| Compound | Symmetry | Case | Method | Remark | Result | lab value |
|---|---|---|---|---|---|---|
| Bi$_{5}$Ga$_{3}$In$_{2}$ | I$\bar{4}$m2 | - | PET-OMat-S (machine-learned potential) | without LO-TO splitting | highest Γ-point phonon frequency 170 cm^-1 | - |
| MoO$_{6}$Zn$_{3}$ | R3 | - | DFT (r2SCAN) | - | cell volume per atom 10.8 A^3/atom | - |
| AlCu | Pm$\bar{3}$m | +2.4% equibiaxial strain in (001) | BEEF-vdW | - | cell volume per atom 13.4 A^3/atom | unstrained AlCu (C2/m): volume = 14.03 Å³/atom (diffraction) |
| CGe$_{4}$Si$_{5}$ | R3m | uniaxially strained by -3% along [0001] | SevenNet-l3i5 (machine-learned potential) | - | cell volume per atom 19.4 A^3/atom | - |
| Na2CdGeTe2Se2 | C2 | - | DFT-PBEsol | - | average electron effective mass 0.13 mₑ | - |
| Cd$_{5}$STe$_{4}$ | I$\bar{4}$ | - | hybrid DFT (HSE06) | - | cell volume per atom 33.1 A^3/atom | - |
| La2Rh6BC | Fm-3m | on the lattice of Sm2Rh6BC | DFT-PBEsol | - | lowest zone-center optical phonon frequency (negative if imaginary) 81.29 cm^-1 | - |
| CdZn3S3Se | R3m | - | DFT (LDA) | - | bulk modulus B$_{0}$ 75 GPa | - |
| AlBa$_{2}$O$_{6}$Ru | Fm$\bar{3}$m | +3% [110]/[001] shear strain | DFT-PBEsol | not the ground state; without LO-TO splitting | highest Γ-point phonon frequency 722 cm^-1 | - |
| CuTi$_{5}$ | Cmmm | - | HISS | - | lowest zone-center optical phonon frequency (negative if imaginary) 109.1 cm^-1 | - |
| BaPRu | P4/nmm | - | SCAN | doubtful: it includes the strain energy of another functional's geometry | E$_{f}$ -0.95 eV atom⁻¹ | - |
| Hg$_{5}$MgS$_{3}$Se$_{3}$ | P3m1 | - | hybrid DFT (HSE06) | - | computed electronic band gap 0.41 eV | - |